Calculated properties

Compound	Symmetry	System	Method	Theoretical minimum vertical band gap [eV]	measured
LuScCu2O2S2	P4mm	-	TASK	2.432	-
Sn3PtS6Se2	P3m1	uniaxially strained by +2.4% along [11-20], zero transverse strain	r²SCAN+D3(BJ)	1.446	-
AuAlSe2	P4_2/m	constrained to the AgAlSe2 lattice	DD-PBE0+SOC	4.386	-
SrInClBr2	P2_1/m	under biaxial strain of -2.4% in the (001) plane	PBEsol	2.699	-
Ca2Y4SO7	R3m	-	WC	3.388	-
ordered BaS0.25Se0.75	P4/mmm	constrained to the Sr4SSe3 lattice	HSE06	2.461	-
Cd6S5Se	Pmm2	-	HSE06	1.874	-
ordered In0.5Al0.5P0.5As0.5	Pmm2	[001] axis strained uniaxially by +0.75%	GW (G0W0@HSE06)	1.877	-
wurtzite boron phosphide	-	[0001] axis strained uniaxially by +0.8%	r2SCAN	2.992	BP (F-43m): smallest direct gap 4.25 eV (film, photo- and electroreflectance)
CsKAg2ZrS4	P2	+1.2% biaxial strain in the (010) plane	PBEsol	2.274	-
Ca2Al2Se5	P-3m1	-	LDA	0.598	-
Hg2ZnSeTe2	Imm2	pressure: 4.5 GPa	HSE06	0.590	-
ordered Mg0.5Hg0.5S	R-3m	under biaxial strain of -0.5% in the (0001) plane	HSE06	2.994	-
ordered Ba0.5Sr0.5WO4	I-4m2	-	DSH	8.415	-
K2Na2OSe	P4mm	-	HSE06	2.858	-
ZnMg4Se2Te3	I-4m2	-	LDA	1.455	-